Calculated properties

Hf in Im-3m, #229 by DFT (r2SCAN) -> a-axis length 3.535 Å, ρ_calc 13.42 g/cm^3, average nearest-neighbor distance 3.061 Å, mean Hf–neighbor distance (8 nearest neighbors) 3.061 Å [experiment: a = 3.61 Å (β, bcc), density = 12.61 g/cm³ (bcc, 2273 K)]
HgTl2Br4 (001) surface in C2/m, #12, t_film = 22.2 Å by hybrid DFT (HSE06) -> E_surf 0.03 J m-2
NiSiO3 (001) surface in C2/c, #15, t_film = 9.7 Å by hybrid DFT (HSE06) (remark: doubtful: the cells may differ in a second way, such as a distortion that only some of them made, so their differences needn't come from the stated change) -> conduction band minimum below the vacuum level 4.05 eV
wolframite-type NbScO4 in P2/c, #13 by RS-DDH -> computed largest gap near E_F 5.489 eV, computed HOMO-LUMO energy gap ΔE_HL 5.489 eV [experiment: band gap = 4.8 eV (monoclinic wolframite-type, powder, UV-vis diffuse reflectance)]
NaPbIrH6 in F-43m, Pt substituting for Ir, 1 in 4 by hybrid DFT (HSE06) (remark: doubtful: it includes the strain energy of another functional's geometry) -> substitutional energy 1.70 eV
Sr5BaS2Te2Se2 in Pm, #6 by SevenNet-0 (machine-learned potential) -> isotropic shear modulus μ (Hill approximation) 20.14 GPa, aggregate Young's modulus Y (VRH) 51.33 GPa, highest Gamma-point phonon wavenumber of the calculated cell 209.6 cm^-1, enthalpy of mixing ΔH_mix from the P2/m end members Ba3STeSe and Sr3STeSe 9.471 meV per atom, Hill-averaged Poisson ratio 0.275, longitudinal acoustic velocity (polycrystalline average) 3.857 km s⁻¹
ZrY5Sb6 (010) surface in C2/m, #12, t_film = 6.4 Å by hybrid DFT (HSE06) -> computed VBM–CBM gap 0.00 eV
Mn3ZrHfGe4 in Fmm2, #42 by DFT-PBEsol -> total magnetic moment per atom 0.55 μ_B/atom
Fe2Pt in I41/amd, (001) surface, 5.6 Å film by DFT (r2SCAN) -> electron work function 4.50 eV
Cu8Au in I4/mmm, #139 by EAM (force field) -> bulk modulus B 179 GPa
Sn4AuRb3 (100) surface in Pmmn, #59, t_film = 10.6 Å by hybrid DFT (HSE06) -> computed VBM–CBM gap 0.40 eV
Zn2Cu4Y (100) surface in I4/mmm, #139, t_film = 6.4 Å by HISS -> computed VBM–CBM gap 0.00 eV
delafossite AgYbO2, neutral point defect v_Yb, 28-site supercell, all Δμ = 0 relative to the elemental phases by MACE-MPA-0 (machine-learned potential) -> energy of formation 9.89 eV
Sn3PdBa, (100) slab, with a thickness of about 10 Å by SG4 -> electron work function 3.68 eV
WB2 (11-20) surface in R-3m, #166, t_film = 11.7 Å by HISS+SOC -> electronic DOS in a window of about ±0.2 eV centered on the Fermi energy 0.133 states/eV per atom
Mg3Y3CuZnAl in P-6, neutral Al-on-Mg antisite, 27-atom cell by DFT (r2SCAN) -> electronic DOS in a window of about ±0.4 eV centered on the Fermi energy 0.604 states/eV per atom
PtTi2 (100) surface in I4/mmm, #139, t_film = 6.3 Å by hybrid DFT (HSE06) -> computed VBM–CBM gap 0.00 eV
Ag2CdSnS4 in I-42m by BEEF-vdW -> computed largest gap near E_F 0.412 eV, computed HOMO-LUMO energy gap ΔE_HL 0.412 eV
B20 NiSi in P213, (001) surface, 6.7 Å film by BLYP -> electronic DOS in a window of about ±0.2 eV centered on the Fermi energy 0.365 states/eV per atom
Mn3NaO6 in C2/m, #12 by DFT (r2SCAN) -> largest atomic spin magnetic moment 2.382 μ_B
Ag2In2SiSe6 in Cc by DD-r2SCANH -> computed largest gap near E_F 1.842 eV, computed HOMO-LUMO energy gap ΔE_HL 1.842 eV [experiment: optical gap = 1.72 eV (single crystal, 200 K)]
fcc Ni (110) surface, t_film = 7.3 Å by EAM (force field) -> E_surf 2.05 J m-2 [experiment: Ni (Fm-3m): mean surface energy = 2.28 J/m² (crystal-vapor)]
CuAuPt2 in R-3m, #166 by EAM (force field) -> bulk modulus B 203 GPa
W3Nb2Ta in P4/mmm, #123 by OFR2 (remark: doubtful: it includes the strain energy of another functional's geometry) -> formation energy from the elements -0.06 eV atom⁻¹
Sc2AsSb in R-3m by LAK -> electronic DOS in a window of about ±0.4 eV centered on the Fermi energy 0.165 states/eV per atom
MgBaO2 (010) surface in Pnma, #62, t_film = 6.9 Å by HISS (remark: doubtful: the cells may differ in a second way, such as a distortion that only some of them made, so their differences needn't come from the stated change) -> valence band maximum below the vacuum level 6.02 eV
Ga2Mo2C in P6_3/mmc, #194 by HSEsol -> electronic DOS in a window of about ±0.4 eV centered on the Fermi energy 0.309 states/eV per atom
ZnGePAs in Cc, #9 by OFR2 -> computed lowest direct bandgap 0.855 eV
Ti2LaSrO6 in I-42m, #121, neutral point defect v_O (4-fold site), 40-site supercell, all Δμ = 0 relative to the elemental phases by DFT-PBEsol -> energy of formation 6.08 eV
AuLaOS in Cmme, #67, neutral point defect v_Au, 32-site supercell, all Δμ = 0 relative to the elemental phases by DFT-PBEsol -> energy of formation 0.68 eV
Ni3Ti2Si4 in Cmce, #64 by PET-OMat-S (machine-learned potential) -> formation energy from the elements -0.69 eV atom⁻¹
Al9Mg5 in R-3m, #166, neutral point defect v_Al (site 3 of 3), 56-atom host supercell by mBEEF -> electronic DOS in a window of about ±0.4 eV centered on the Fermi energy 0.396 states/eV per atom